Computed values

1. half-Heusler NiYSb: DFT-PBEsol ρ 7.253 g/cm3, average distance from each atom to its closest neighbor 2.716 Å, a 6.272 Å, mean distance d_avg of the 4 nearest atoms from the Y site 2.716 Å; vs expt.: a = 6.312 Å (diffraction)
2. cubic indium nitride InN (space group F-43m), +0.8% biaxial strain in the (001) plane: DFT-r2SCAN ρ 6.795 g/cm3, average distance from each atom to its closest neighbor 2.171 Å, minimum distance from N to its nearest neighbors 2.171 Å, maximum first-shell bond length around nitrogen 2.171 Å, out-of-plane strain ε⊥ for the (001) orientation -1.100 %; vs expt.: unstrained InN (cubic, F-43m): density 6.97 g/cm³ (X-ray)
3. TaRuC (space group P-62m): DFT-r2SCAN ρ 13.89 g/cm3, average distance from each atom to its closest neighbor 2.329 Å, a 6.063 Å, c-axis length 3.312 Å, mean distance d_avg of the 11 nearest atoms from the Ta site 2.604 Å
4. monoclinic hafnium tin bismuth antimonide Hf2SnBiSb2 (space group Cm): DFT-r2SCAN ρ 10.47 g/cm3, average distance from each atom to its closest neighbor 2.994 Å, a 8.211 Å, b-axis length 8.209 Å, c-axis length 9.649 Å, lattice angle β of the conventional cell 115.2 degrees
5. tetragonal VSiSb (space group P4/nmm): DFT-r2SCAN ρ 6.809 g/cm3, average distance from each atom to its closest neighbor 2.598 Å, a 3.542 Å, c-axis length 7.805 Å, mean distance d_avg of the 9 nearest atoms from the V site 2.687 Å
6. monoclinic PbSi2Ge (space group Cm): DFT-r2SCAN ρ 5.540 g/cm3, average distance from each atom to its closest neighbor 2.458 Å, a 13.75 Å, b-axis length 4.134 Å, c-axis length 7.183 Å, lattice angle β of the conventional cell 99.38 degrees
7. HfTiGaC (space group P-3m1): DFT-r2SCAN ρ 8.544 g/cm3, average distance from each atom to its closest neighbor 2.351 Å, a 3.184 Å, c-axis length 13.64 Å, mean distance d_avg of the 3 nearest atoms from the Ti site 2.149 Å
8. Hg4Se2STe (space group Amm2): DFT-r2SCAN ρ 7.724 g/cm3, average distance from each atom to its closest neighbor 2.641 Å, a 4.394 Å, b-axis length 8.806 Å, c-axis length 12.44 Å, average nearest-neighbor distance around S (CN = 4) 2.613 Å